Simulation summary

## L12 ScIn₃
optB86b-vdW results
DOS within ~0.2 eV of E_F: 0.520 states/eV per atom
polycrystalline shear modulus in the Voigt-Reuss-Hill approximation: 24.22 GPa
Hill Young's modulus E_H: 64.18 GPa
elastic constant C11: 95.08 GPa
elastic constant C12: 44.11 GPa
elastic constant C44: 23.41 GPa

## NaMgAs (P4/nmm, #129), -1.5% biaxial strain in the (001) plane
GGA-PBEsol results
out-of-plane strain normal to (001): 0.875 %

## LuAlNb2O8 (Cm)
GGA-PBE results
V/N: 13.7 Å³ per atom

## CsSnCl₃ (Pm3̄m, #221), on the lattice of CsGeCl3
RPBE results
elastic constant C44: 6.47 GPa
Poisson's ratio (Hill): 0.342

## WRu₂Al (Fm3̄m, #225)
r2SCAN meta-GGA results
DOS within ~0.2 eV of E_F: 1.006 states/eV per atom
mean Fermi velocity ⟨v_F⟩: 2.531 10⁵ m/s

## Y₂VB₂ (P4₂/mnm, #136)
GGA-PBE results
a-axis length: 5.963 Å
unit cell dimension c: 10.12 Å

## simple cubic Sb
PET-MAD-S 1.6 (machine-learned potential) results
polycrystalline shear modulus in the Voigt-Reuss-Hill approximation: 25.73 GPa
Hill Young's modulus E_H: 66.38 GPa
elastic constant C11: 127.6 GPa
elastic constant C12: 15.17 GPa
elastic constant C44: 14.31 GPa
lab value: Sb (R-3m): Young's modulus = 77.8 GPa; Sb (trigonal, R-3m): shear modulus = 20 GPa

## WN (P63/mmc)
PET-OMAD-S (machine-learned potential) results
lowest optical-branch frequency at the BZ center (negative for an imaginary mode): 81.15 cm^-1

## KRbCd₂F₆ (Fm3̄m, #225)
GGA-PBEsol results
ΔH_f: -2.42 eV/atom

## ZrTaSi2 (Pmm2)
GGA-PBE results
ΔH_f: -0.36 eV/atom

## CrP (P6₃/mmc, #194)
PET-OMat-S (machine-learned potential) results
V/N: 12.3 Å³ per atom
lab value: CrP (Pnma): volume = 12.47 Å³/atom (diffraction)

## AlBN2 (P3m1), +2% biaxial strain in the (0001) plane, other dimensions held
GGA-PBEsol results
directionally averaged hole effective mass (harmonic mean): 0.788 m_e
energy relative to the unstrained structure: 11.37 meV/atom
mean in-plane stress σ_∥ (positive = tensile): 10.89 GPa

## Mg₄Ag₃Au (Im3̄m, #229), -2.25% biaxial strain in the (001) plane, other dimensions held
MACE-MPA-0 (machine-learned potential) results
energy relative to the unstrained structure: 7.980 meV/atom
mean in-plane stress σ_∥ (positive = tensile): -3.295 GPa

## SnSi₃ (Fmm2, #42), +1% uniaxial strain along [001]
GFN1-xTB (tight binding) results
V/N: 25.5 Å³ per atom

## SiSn (Ama2, #40)
GFN1-xTB (tight binding) results
V/N: 26.6 Å³ per atom

## ZrTiN₂ (R3̄m, #166)
DFT-LDA results
V/N: 10.3 Å³ per atom